- orthorhombic ScGe3 [No. 63]: DFT (r2SCAN) magnetic moment 0.00 μB/atom
- orthorhombic GeS2 [No. 24]: r2SCAN+rVV10 density 3.36 g/cm³, energy above competing phases 26 meV/atom, cohesive energy 3.78 eV/atom [lab value: GeS2 (orthorhombic, Fdd2): density = 3.01 g/cm³ (298 K); GeS2 (phase not stated): cohesive energy = 3.63 eV per atom (heats of formation)]
- orthorhombic MoOsSi [No. 62]: DFT (r2SCAN) largest atomic moment 0.73 μB, magnetisation 0.00 T, size of the spin polarisation at Fermi level 0.00 %, lead of parallel spins over the best other order -20 meV per magnetic atom
- Ni2Ge [P4/nmm]: DFT (r2SCAN) energy above competing phases 25 meV/atom, states at Fermi level 0.26 per eV per atom
- B33 ZrAl: DFT (r2SCAN) magnetic moment 0.00 μB/atom
- monoclinic La9C56 [No. 12]: DFT-PBEsol volume 12.1 Å³/atom
- orthorhombic IrPd4Pt19Cu8 [No. 65]: DFT (r2SCAN) bulk modulus 238 GPa
- rhombohedral CaScS2 [No. 166]: DFT (r2SCAN) formation energy -2.25 eV/atom
- trigonal Bi2Se [No. 164]: DFT-PBEsol shear modulus 20 GPa, Young's modulus 50 GPa
- YSc3S6 [Ia-3]: DFT (r2SCAN) volume 22.5 Å³/atom
- tetragonal Mn9Cu2Al5 [No. 99], (001) slab, slab: large: the study of adsorption in BEEF-vdW (on RPBE's structures) spread of the adsorption energy of H over BEEF-vdW's ensemble 0.10 eV, spread of the adsorption energy of N over BEEF-vdW's ensemble 0.28 eV, spread of the adsorption energy of H less that of N over BEEF-vdW's ensemble 0.25 eV
- tetragonal CuPb2Sn [No. 140], (001) slab, slab: large: DFT (r2SCAN) adsorption energy of H by r2SCAN 0.57 eV
- Ni2SiO4 spinel: r2SCAN+U volume 9.3 Å³/atom [lab value: volume = 9.30 Å³/atom (293 K, diffraction)]
- Sr5(AsO4)3F apatite: DFT (r2SCAN) density 4.51 g/cm³, energy above competing phases -21 meV/atom, cohesive energy 5.17 eV/atom
- monoclinic Si9O4N7 [No. 4]: DFT (r2SCAN) magnetic moment 0.00 μB/atom
- D019 Ni3In: DFT (r2SCAN) bulk modulus 167 GPa